Crystal, Symmetry, System, Functional, Remark, Result, measured
Gd1 S3 Sc1, "Pnma, orthorhombic", -, GGA-PBE, in its own antiferromagnetic order, net magnetic moment 0.00 μB/atom, -
inverse spinel Fe3O4, -, -, BLYP, "the same as without the splitting, since it is a metal in BLYP", highest phonon at Γ with LO-TO splitting 577 cm⁻¹, -
rocksalt LiBr, "Fm-3m, cubic", -, DFT-LDA, -, formation energy -1.60 eV/atom, formation enthalpy -350 kJ/mol (cubic)
BaMgF4, Cmc21, -, HSE, -, elastic constant C33 99.5 GPa; elastic constant C44 22.0 GPa; elastic constant C66 30.9 GPa, -
Al1 N1, -, -, BLYP, -, formation energy -1.54 eV/atom, "formation enthalpy -318 kJ/mol, or -1.648 eV/atom (298.15 K)"
post-perovskite CaPtO3, -, -, vdW-DF3-opt2, -, computed band gap 1.22 eV, -
ThOS, P4/nmm, -, rev-vdW-DF2, -, volume 17.7 Å³/atom, "volume 17.62 Å³/atom (100 K, diffraction)"
orthorhombic ZnAs, -, -, r2SCAN+rVV10, -, volume 19.1 Å³/atom, "volume 19.49 Å³/atom (300 K, diffraction)"
marcasite-type RuSb2, "Pnnm, orthorhombic", -, LAK, -, longitudinal speed of sound 4.96 km/s; transverse speed of sound 3.03 km/s; Debye temperature 349 K, "Debye temperature 359 K (single crystal, calorimetric, specific heat)"
Au1 La1, "Pnma, orthorhombic", -, r2SCAN0, -, volume 27.8 Å³/atom, -
phenacite-type Li2MoO4, -, -, PBE+D3, -, volume 13.4 Å³/atom, "volume 13.49 Å³/atom (150 K, diffraction)"
Th3P4-type La3Te4, -, -, LAK, -, volume 34.6 Å³/atom, volume 31.79 Å³/atom (diffraction)
Ca1 O1 S1 Zn1, "P6_3mc, hexagonal", -, GGA-PBEsol, -, formation energy -1.92 eV/atom, -
rock-salt VN, Fm-3m, -, r2SCANh, -, bulk modulus 270 GPa, "VN (Fm-3m): bulk modulus 268 GPa (single crystal, film, Voigt-Reuss-Hill average of measured single-crystal elastic constants)"
rocksalt CsF, "Fm-3m, cubic", based on the r2SCAN crystal structure, CAM-B3LYP, -, computed band gap 10.33 eV, band gap 9.9 eV
Al5 Er3 O12, "Ia-3d, cubic", -, r2SCANh, 4f levels left out, computed least direct gap 6.22 eV, -
Bi2Fe4O9, Pbam, -, PBE+D3, D3 may have made this false, formation energy -1.30 eV/atom, -
α-V2O5, Pmmn, on the r2SCAN+rVV10 structure, HSE06 with spin-orbit coupling, -, computed least direct gap 3.63 eV, "smallest direct gap 2.3 eV (powder, diffuse reflectance)"
zinc-blende AlP, F-43m, -, HSE, -, isotropic shear modulus 51.1 GPa; isotropic Young's modulus 129 GPa; isotropic Poisson's ratio 0.261; elastic constant C11 137 GPa; elastic constant C12 66.7 GPa; elastic constant C13 66.7 GPa, -
B8 Ce15 N25, "R-3c, rhombohedral", -, r2SCANh, -, volume 12.7 Å³/atom, volume 13.38 Å³/atom (diffraction)
B1 KI, -, -, RPBE, -, longitudinal speed of sound 2.34 km/s; transverse speed of sound 1.34 km/s; Debye temperature 118 K, "longitudinal speed of sound 2.498 km/s (rock salt, single crystal, 300 K, Hill average of single-crystal constants, ultrasonic pulse), transverse speed of sound 1.375 km/s (rock salt, single crystal, 300 K, Hill average of single-crystal constants, ultrasonic pulse), Debye temperature 131 K (single crystal)"
Pd2Ga, Pnma, -, BLYP, -, volume 16.1 Å³/atom, "volume 14.43 Å³/atom (295 K, diffraction)"
rock-salt PbSe, Fm-3m, -, "PBEsol, Reuss's bound at 300 K, on the crystal relaxed again in that", -, bulk modulus 50 GPa, bulk modulus 54.1 GPa (298 K)
Br3 Cs1 Mn1, "P6_3/mmc, hexagonal", -, r2SCAN+D4, -, volume 32.4 Å³/atom, volume 32.76 Å³/atom (diffraction)